Calculations on CoAu2Ni3Si6 (P4mm, no. 99) with r²SCAN yield a density of 8.466 g/cm³, a mean distance to the nearest neighbour of 2.444 Å, a lattice constant a of 3.037 Å and a lattice constant c of 16.96 Å.
Calculations on MoCo3Si2 (P4/mmm) with r²SCAN yield a density of 8.133 g/cm³, a mean distance to the nearest neighbour of 2.379 Å, a lattice constant a of 2.720 Å, a lattice constant c of 9.074 Å and a mean distance from the Co site to its first shell of neighbours of 2.531 Å.
With r²SCAN, we obtain for WAlSe4 (Pmmm) a density of 6.602 g/cm³, a mean distance to the nearest neighbour of 2.499 Å, a lattice constant a of 3.628 Å, a lattice constant b of 8.515 Å, a lattice constant c of 8.577 Å and a mean distance from the Se site to its 3 nearest neighbours of 2.518 Å.
Calculations on SrHfSb (I4/mmm, no. 139) with r²SCAN yield a density of 7.333 g/cm³, a mean distance to the nearest neighbour of 3.123 Å, a lattice constant a of 4.454 Å, a lattice constant c of 17.71 Å and a mean distance from the Hf site to its 8 nearest neighbours of 3.093 Å.
Calculations on Zr2NiAu (Pmc21, no. 26) with r²SCAN yield a density of 9.802 g/cm³, a mean distance to the nearest neighbour of 2.685 Å, a lattice constant a of 4.240 Å, a lattice constant b of 5.503 Å, a lattice constant c of 6.363 Å and a mean distance from the Au site to its 9 nearest neighbours of 2.826 Å.
Calculations on Au2CuIn (P4/mmm, no. 123) with r²SCAN yield a density of 13.95 g/cm³, a mean distance to the nearest neighbour of 2.851 Å, a lattice constant a of 4.205 Å, a lattice constant c of 3.852 Å and a mean distance from the Au site to its 12 nearest neighbours of 2.892 Å.
Calculations on anatase-type zirconium dioxide with r²SCAN yield a density of 4.741 g/cm³, a mean distance to the nearest neighbour of 2.074 Å, a lattice constant a of 4.015 Å, a lattice constant c of 10.71 Å and a shortest distance from Zr to another atom of 2.074 Å. Measurements on ZrO2 (phase not stated) find a density of 6.1 g/cm³ (ceramic, hot isostatically pressed).
Calculations on Bi2CF2 (P-3m1, no. 164) with GGA-PBEsol yield a density of 9.279 g/cm³, a mean distance to the nearest neighbour of 2.481 Å, a lattice constant a of 3.743 Å, a lattice constant c of 6.901 Å and a mean distance from the Bi site to its 7 nearest neighbours of 2.577 Å.
With HSE, we obtain for RbZn2Cl5 (C2) a density of 2.687 g/cm³, a mean distance to the nearest neighbour of 2.395 Å, a lattice constant a of 11.39 Å, a lattice constant b of 5.531 Å, a lattice constant c of 7.770 Å and a β of the conventional cell of 96.54 °.
With rev-vdW-DF2, we obtain for TiSeTe (P3m1, no. 156) a density of 5.787 g/cm³, a mean distance to the nearest neighbour of 2.622 Å, a lattice constant a of 3.631 Å, a lattice constant c of 6.396 Å and a mean distance from the Ti site to its 6 nearest neighbours of 2.665 Å. Experiment gives TiSeTe (CdI2 type, P-3m1) a density of 5.79 g/cm³ (X-ray diffraction).
With r²SCAN, we obtain for Ca2ZrO4 (I4/mmm, no. 139) a density of 3.870 g/cm³, a mean distance to the nearest neighbour of 2.095 Å, a lattice constant a of 4.086 Å, a lattice constant c of 12.10 Å and a mean distance from the Zr site to its 6 nearest neighbours of 2.058 Å.
With HSE, we obtain for Cs3SO4Br (P-43m, no. 215) a density of 3.401 g/cm³, a mean distance to the nearest neighbour of 2.279 Å, a lattice constant a of 6.547 Å and a mean distance from the Br site to its 6 nearest neighbours of 3.273 Å.
With GGA-PBEsol, we obtain for TaCo2 (Fd-3m, no. 227) a density of 13.57 g/cm³, a mean distance to the nearest neighbour of 2.482 Å, a lattice constant a of 6.639 Å and a mean distance from the Co site to its 6 nearest neighbours of 2.347 Å. In the lab, it shows a = 6.72 Å (β, C15 Cu2Mg type, high-temperature phase). In the lab, TaCo2 (α, MgZn2 type, P63/mmc) shows a density of 12.73 g/cm³ (X-ray density, X-ray diffraction).
Calculations on PdSe2 (palladium diselenide) (Pa-3, no. 205) (+2% strain applied along the [010] axis) with GGA-PBEsol yield a density of 7.507 g/cm³, a mean distance to the nearest neighbour of 2.483 Å, a shortest distance from Pd to its first shell of neighbours of 2.557 Å, a longest distance from Pd to its first shell of neighbours of 2.612 Å and a mean transverse strain of -0.788 %. Measurements on unstrained PdSe2 (distorted pyrite-type orthorhombic, Pbca) find a density of 6.77 g/cm³.
Calculations on Ne (Im-3m) (+1% biaxial strain in the (001) plane) with HSE06+D3 (remark: doubtful: two programs disagree under rVV10) yield a density of 1.849 g/cm³, a mean distance to the nearest neighbour of 2.866 Å, a shortest distance from Ne to its first shell of neighbours of 2.866 Å, a longest distance from Ne to its first shell of neighbours of 2.866 Å and a strain normal to the (001) plane of -2.015 %. In experiments on unstrained Ne (fcc, Fm-3m), the density is 1.51 g/cm³ (4 K).
With r²SCAN, we obtain for La2YScGa4 (P4/mmm, no. 123) a density of 6.069 g/cm³, a mean distance to the nearest neighbour of 3.066 Å, a lattice constant a of 5.118 Å, a lattice constant c of 7.213 Å and a mean distance from the Y site to its 8 nearest neighbours of 2.995 Å.
With r²SCAN, we obtain for YHfGe (I4/mmm, no. 139) a density of 8.277 g/cm³, a mean distance to the nearest neighbour of 2.943 Å, a lattice constant a of 4.184 Å, a lattice constant c of 15.59 Å and a mean distance from the Hf site to its 8 nearest neighbours of 2.924 Å.
Calculations on C4Cl3CoO4Si (R3) with HSE06+D3 yield a density of 1.952 g/cm³, a mean distance to the nearest neighbour of 1.469 Å, a lattice constant a of 10.02 Å, a lattice constant c of 8.972 Å and a mean distance from the Si site to its 4 nearest neighbours of 2.105 Å.
Calculations on Y2Zn17 (R-3m) with GGA-PBEsol yield a density of 7.399 g/cm³, a mean distance to the nearest neighbour of 2.581 Å, a lattice constant a of 8.818 Å, a lattice constant c of 12.89 Å and a mean distance from the Y site to its 19 nearest neighbours of 3.223 Å. Measurements on Y2Zn17 (R-3m) find a = 8.972, c = 13.141 Å (diffraction).
Calculations on C34H44 (P-1, no. 2) (under 4.5 GPa) with HSE06+D3 yield a density of 1.435 g/cm³, a mean distance to the nearest neighbour of 1.124 Å, a shortest distance from H to its first shell of neighbours of 1.073 Å, a longest distance from H to its first shell of neighbours of 1.095 Å and a change in volume of -18.46 %.
Calculations on LaZnGa2Al4 (P4/mmm, no. 123) with GGA-PBEsol yield a density of 4.947 g/cm³, a mean distance to the nearest neighbour of 2.638 Å, a lattice constant a of 4.403 Å, a lattice constant c of 7.822 Å and a mean distance from the Zn site to its 8 nearest neighbours of 2.581 Å.
Calculations on Ca2TaO3 (C2/m, no. 12) with r²SCAN yield a density of 6.956 g/cm³ and a β of the conventional cell of 124.0 °.
With HSE, we obtain for cubic perovskite KTO ((110) in-plane biaxial strain of -1%) a density of 7.114 g/cm³, a mean distance to the nearest neighbour of 2.144 Å, a shortest distance from Ta to its first shell of neighbours of 1.974 Å, a longest distance from Ta to its first shell of neighbours of 1.991 Å and a strain normal to the (110) plane of 0.662 %. Measurements on unstrained KTaO3 (perovskite, Pm-3m) find a density of 6.97 g/cm³.
With r²SCAN, we obtain for Nb2Mo5 (C2/m, no. 12) a density of 9.720 g/cm³, a mean distance to the nearest neighbour of 2.738 Å, a lattice constant a of 10.11 Å, a lattice constant b of 3.188 Å, a lattice constant c of 7.126 Å and a β of the conventional cell of 98.12 °.
Calculations on Pd2Si (palladium silicide) (P63/mmc, no. 194) with r²SCAN yield a density of 9.422 g/cm³, a mean distance to the nearest neighbour of 2.532 Å, a lattice constant a of 4.163 Å, a lattice constant c of 5.659 Å and a mean distance from the Pd site to its first shell of neighbours of 2.749 Å. In the lab, Pd2Si (Fe2P type, P-62m) shows a density of 9.589 g/cm³ (X-ray density).
With r²SCAN, we obtain for Y2Ir6Al (C2/m, no. 12) a density of 14.36 g/cm³, a mean distance to the nearest neighbour of 2.641 Å, a lattice constant a of 9.412 Å, a lattice constant b of 5.484 Å, a lattice constant c of 6.260 Å and a β of the conventional cell of 103.5 °.
Calculations on Ca2CdZnSe4 (Pmm2, no. 25) with r²SCAN yield a density of 3.934 g/cm³ and a mean distance to the nearest neighbour of 2.618 Å.
With r²SCAN, we obtain for NbRu7 (Fm-3m, no. 225) a density of 11.82 g/cm³, a mean distance to the nearest neighbour of 2.709 Å, a lattice constant a of 7.663 Å and a mean distance from the Nb site to its 12 nearest neighbours of 2.709 Å.
With r²SCAN, we obtain for VCo (P4/nmm) a density of 7.595 g/cm³, a mean distance to the nearest neighbour of 2.440 Å, a lattice constant a of 2.890 Å, a lattice constant c of 5.752 Å and a mean distance from the Co site to its 14 nearest neighbours of 2.655 Å.
Calculations on TaCu2 (Cmcm, no. 63) with r²SCAN yield a density of 12.35 g/cm³, a mean distance to the nearest neighbour of 2.619 Å, a lattice constant a of 3.884 Å, a lattice constant b of 11.35 Å, a lattice constant c of 3.756 Å and a mean distance from the Cu site to its 12 nearest neighbours of 2.686 Å.
Calculations on Ni2CoAl3 (P3m1, no. 156) with r²SCAN yield a density of 5.658 g/cm³, a mean distance to the nearest neighbour of 2.458 Å, a lattice constant a of 2.697 Å, a lattice constant c of 11.99 Å and a mean distance from the Co site to its 12 nearest neighbours of 2.602 Å.
Calculations on TaCu8 (I4/mmm, no. 139) with GGA-PBEsol yield a density of 10.44 g/cm³, a mean distance to the nearest neighbour of 2.531 Å, a lattice constant a of 7.853 Å, a lattice constant c of 3.557 Å and a mean distance from the Cu site to its 12 nearest neighbours of 2.581 Å.